Benchmark for brownmillerite Ca2Fe2O5

### Density
| source | value | notes |
|---|---|---|
| r2SCAN | 4.07 g/cm³ | calculated |
| r²SCAN+U | 4.03 g/cm³ | calculated |
| lab | 4.03 g/cm³ | srebrodolskite, calculated from X-ray cell |
| lab | 4 g/cm³ | - |
| lab | 3.98 g/cm³ | - |
| lab | 4.02 g/cm³ | single crystal, X-ray density, X-ray diffraction |

### Curie-Weiss temperature
| source | value | notes |
|---|---|---|
| r2SCAN | -1000 K | calculated |
| lab | -615 K | - |

### Volume
| source | value | notes |
|---|---|---|
| BLYP | 12.97 Å³/atom | calculated |
| LDA | 11.18 Å³/atom | calculated |
| HSE06+D3 | 12.11 Å³/atom | calculated |
| PBE | 12.58 Å³/atom | calculated |
| PBE0 | 12.39 Å³/atom | calculated |
| BEEF-vdW | 12.82 Å³/atom | calculated |
| r²SCAN0 | 12.25 Å³/atom | calculated |
| PBE+D3 | 12.32 Å³/atom | calculated |
| PBEsol | 12.04 Å³/atom | calculated |
| HSE06 | 12.4 Å³/atom | calculated |
| optB88-vdW | 12.37 Å³/atom | calculated |
| RPBE | 13.05 Å³/atom | calculated |
| r2SCAN | 12.33 Å³/atom | calculated |
| LAK | 12.63 Å³/atom | calculated |
| lab | 12.40 Å³/atom | diffraction |

### Néel temperature
| source | value | notes |
|---|---|---|
| r2SCAN | 699 K | calculated |
| lab | 725 K | brownmillerite, powder |
| lab | 730 K | orthorhombic |
| lab | 720 K | orthorhombic |

### Formation energy
| source | value | notes |
|---|---|---|
| PBE | -2.082 eV/atom | calculated |
| PBEsol | -2.131 eV/atom | calculated |
| BLYP | -2.237 eV/atom | calculated |
| r²SCAN0 | -2.619 eV/atom | calculated |
| vdW-DF2 | -2.436 eV/atom | calculated |
| vdW-DF3-opt2 | -2.284 eV/atom | calculated |
| r²SCAN+D3 | -2.458 eV/atom | calculated |
| PBE0 | -2.384 eV/atom | calculated |
| r2SCAN | -2.422 eV/atom | calculated |
| LDA | -2.337 eV/atom | calculated |
| rVV10 | -2.279 eV/atom | calculated |
| HSE06 | -2.368 eV/atom | calculated |
| r²SCAN+rVV10 | -2.467 eV/atom | calculated |
| rev-vdW-DF2 | -2.254 eV/atom | calculated |
| lab | -511.3 kcal/mol, or -2.4636 eV/atom | formation enthalpy, 298 K |
| lab | -2130.1 kJ/mol, or -2.453 eV/atom | formation enthalpy, 298 K |
| lab | -2140 kJ/mol, or -2.46 eV/atom | formation enthalpy, 298 K, thermochemical tables |